According to PBE+D3, BaSb2 (P6/mmm) has an electronic DOS in a window of about ±0.2 eV centered on the Fermi energy of 0.567 states/eV per atom, an average Fermi velocity of 4.947 10⁵ m/s, a shear modulus (VRH average) of 10.11 GPa, an isotropic Young's modulus in the Voigt–Reuss–Hill (VRH) scheme of 27.51 GPa, an elastic stiffness coefficient c11 of 65.08 GPa and an elastic stiffness coefficient c12 of 52.85 GPa. At the MACE-MPA-0 (machine-learned potential) level, TiNbCo4 (F-43m) shows a shear modulus (VRH average) of 67.00 GPa, an isotropic Young's modulus in the Voigt–Reuss–Hill (VRH) scheme of 181.1 GPa, an elastic stiffness coefficient c11 of 278.5 GPa, an elastic stiffness coefficient c12 of 165.1 GPa and an elastic stiffness coefficient c44 of 74.90 GPa. According to r²SCAN, monoclinic C₂NbPTa₂ (Pm, #6) (in the Ta₂NbPN₂ lattice) has a theoretical Eg of 0.00 eV. According to LDA, cubic tetranickel nitride (Ni₄N) (P4̄3m, #215) (remark: doubtful: it includes the strain energy of another functional's geometry) has a formation energy per atom of 0.11 eV/atom. At the PBE+D3(BJ) level, tetragonal MgO₂Sn (P4mm, #99) shows an electron effective mass of 0.51 m₀. According to LDA, trigonal Be₂N₂Zn (P3̄m1, #164) has an orientationally averaged effective hole mass (harmonic average) of 0.622 m₀. According to revPBE, FeCo2NiB4 (Pm) (-3% biaxial strain in the (100) plane) has a theoretical Eg of 0.00 eV. According to r²SCAN, hexagonal Sb₃Th₅ (P6₃/mcm, #193) (at p = 2 GPa) has a cell volume per atom of 30.1 A^3/atom. According to PET-MAD-S 1.6 (machine-learned potential), tetragonal F₄Hf₂SSe (P4/mmm, #123) has a formation energy per atom of -3.01 eV/atom. According to PET-OMat-S (machine-learned potential), cubic SiSn (Fm3̄m, #225) has a shear modulus (VRH average) of 17.71 GPa, an isotropic Young's modulus in the Voigt–Reuss–Hill (VRH) scheme of 47.31 GPa, a total energy with respect to the R3̄m structure of 118.7 meV per atom, a Poisson's ratio (Voigt–Reuss–Hill average) of 0.336, an isotropic aggregate VP of 3.653 km s⁻¹ and a polycrystalline shear wave velocity of 1.815 km s⁻¹. According to PBEsol, cubic titanium monocarbide (TiC) (Fm3̄m, #225) (in the VC lattice) has an electronic DOS in a window of about ±0.2 eV centered on the Fermi energy of 0.139 states/eV per atom. According to PBE, trigonal Al₂CdHfO₆ (P3̄m1, #164) (+1.5% (0001) biaxial strain) has a cell length a of 3.456 Å, a c lattice constant of 11.29 Å, a ρ of 6.266 g/cm³, a ⟨dNN⟩ of 1.924 Å, a minimum first-shell coordination distance d_min of Hf of 2.144 Å and a longest Hf–X distance (X = first-shell neighbor) of 2.311 Å. At the r²SCAN level, orthorhombic O₅TaV (Cmmm, #65) (at p = 1.5 GPa) shows a cell volume per atom of 16.9 A^3/atom. As measured, O5TaV (Pnma) at ambient pressure has a volume of 16.19 Å³/atom (diffraction). According to PET-OMat-S (machine-learned potential), K2OsMoO6 (P4/mmm) has an elastic stiffness coefficient c44 of 87.44 GPa, a Poisson's ratio (Voigt–Reuss–Hill average) of 0.247, an isotropic aggregate VP of 7.120 km s⁻¹, a polycrystalline shear wave velocity of 4.125 km s⁻¹ and a Debye characteristic temperature from elastic data of 590.8 K. At the PBE level, orthorhombic CdPbSe₂ (Pmn2₁, #31) shows a cell volume per atom of 29.3 A^3/atom. According to SevenNet-0 (machine-learned potential), LiBiTi2O6 (R3) has a cell volume per atom of 11.8 A^3/atom. At the LDA level, rhombohedral As₄Ga₅P (R3m, #160) (remark: doubtful: it includes the strain energy of another functional's geometry) shows a formation energy per atom of -0.33 eV/atom. According to GW (G0W0@PBEsol), tetragonal Ba₂O₆TiZr (P4/mmm, #123) (at p = 16 GPa) has a theoretical Eg of 3.99 eV. In experiments on Ba2O6TiZr (alloy, Pm-3m) at ambient pressure, the band gap is 3.3 eV (diffuse reflectance). At the PBE level, orthorhombic chromous orthosilicate (Cr₂SiO₄) (Fddd, #70) (-3% strain applied along the [001] axis) shows a maximum spin magnetic moment on a single atom of 2.563 Bohr magnetons, a strain energy of 6.723 meV per atom and a uniaxial stress σ (positive in tension) of -5.855 GPa. According to HSE06, orthorhombic HfMgO₆PbTi (Amm2, #38) (at p = 6 GPa) has a theoretical Eg of 3.01 eV. At the TPSS level, orthorhombic GeSc₂Te₄ (F222, #22) (remark: doubtful: the gap is so narrow that the bands may be crossed or inverted) shows a theoretical Eg of 0.14 eV. At the PBE level, cubic Ag₃Ta (Pm3̄m, #221) (in the TaIr₃ lattice) shows a ⟨dNN⟩ of 2.775 Å and an Ag-site bond length averaged over the 12 nearest neighbours of 2.775 Å. At the PBE0@PBE level, rhombohedral CdGeMgO₆Si (R3, #146) (+3% (0001) biaxial strain) shows a theoretical Eg of 5.07 eV. At the EAM (force field) level, cubic Al₇Mo (Pm3̄, #200) (remark: without LO-TO splitting) shows a highest optical phonon frequency at Γ of 335 cm⁻¹.